Calculated properties

Crystal  Symmetry  System  Theory  Remark  Result  measured
AlCoPr2O6  #148  -  r2SCAN  -  density 7.16 g/cm³; energy above competing phases -6 meV/atom  -
IrTeI  #186  -  r2SCAN+rVV10  -  formation energy -0.20 eV/atom  -
Ca3C6ICl5  #160  -  r2SCAN+rVV10  -  volume 21.4 Å³/atom  -
LuLi3F6  #36  -  r2SCAN  -  volume 10.9 Å³/atom  -
CrInRbF4  #8  -  r2SCAN+U  -  density 3.88 g/cm³; energy above competing phases 201 meV/atom  -
InNi2Nb2  #136  spin polarisation off  r2SCAN  -  volume 15.3 Å³/atom  -
Y2UO5  R-3m  -  r2SCAN  -  formation energy -3.74 eV/atom  -
SmRhBi  Pnma  -  PBE  4f moments left out  net magnetic moment 0.00 μB/atom  -
FeMnCu2S4  #121  -  r2SCAN  -  net magnetic moment 0.12 μB/atom  -
PbCdC2N4  #122  -  r2SCAN+rVV10  -  net magnetic moment 0.00 μB/atom  -
SrCl2 (strontium dichloride)  #164  -  vdW-DF3-opt2  -  formation energy -2.65 eV/atom  SrCl2 (Fm-3m): formation enthalpy -828.4 kJ/mol (298 K)
MnAgSi2O6  #15  -  r2SCAN  -  net magnetic moment 0.40 μB/atom  -
Be3Cr2Li  #194  -  r2SCAN  -  formation energy 0.05 eV/atom  -
Sr4AuN2Cl  P2/m  -  HSE06  -  calculated least direct gap 1.65 eV  -
Al2AsTe  #166  -  r2SCAN  -  formation energy -0.51 eV/atom  -
BiLiO2  #129  -  r2SCAN+D4  -  net magnetic moment 0.00 μB/atom  -
CoMnB2  #11  -  PBE  -  formation energy -0.39 eV/atom  -
Na2H5B  #122  -  r2SCAN  -  calculated band gap 4.88 eV  -
ellisite (Tl3AsS3)  -  -  r2SCAN  -  formation energy -0.40 eV/atom  -
LiNbO3 (lithium metaniobate)  #12  -  r2SCAN  -  formation energy -2.66 eV/atom  LiNbO3 (rhombohedral, R3c): formation enthalpy -1342 kJ/mol, or -2.782 eV/atom (powder, 298 K, oxide melt solution calorimetry with thermochemical cycle)
zinc-blende CoO  F-43m  -  PBE  -  calculated band gap 0.13 eV  -
InPdCa  #62  -  r2SCAN+rVV10  -  net magnetic moment 0.00 μB/atom  -
Li2MgW2O8  P-1  -  r2SCAN  -  oxidation limit against Li 3.88 V; reduction limit against Li 1.81 V; capacity for Li of the first step of oxidation 50 mAh/g; capacity for Li of the first step of reduction 181 mAh/g  -
CeAuGe  P63mc  -  r2SCAN  -  volume 23.2 Å³/atom  volume 22.79 Å³/atom (diffraction)
Pd3IBr5  P1  -  HSE06+D3  -  calculated band gap 1.52 eV  -
Al3FeHo3Si2  #189  -  PBE  -  formation energy -0.65 eV/atom  -
ZrMgN2  #166  -  r2SCAN  -  density 5.21 g/cm³; energy above competing phases 12 meV/atom  -
NaAg(NO2)2 (sodium silver nitrite)  #8  gap: HSE06, wavelength: 589, thickness: 500  an independent-particle absorption spectrum (r2SCAN, shifted to HSE06's gap)  -  Abbe number 18.5  -
AlReCa2P2  #72  -  vdW-DF3-opt2  -  density 5.39 g/cm³; states at Fermi level 0.786 per eV per atom  -
BeLi2Br4  #121  -  PBE  -  density 2.98 g/cm³; energy above competing phases 10 meV/atom; cohesive energy 3.12 eV/atom  -
Ba2KCsF6  #11  -  r2SCAN  -  calculated band gap 6.71 eV  -
CuLi5Se3  #44  -  r2SCAN  -  formation energy -1.20 eV/atom  -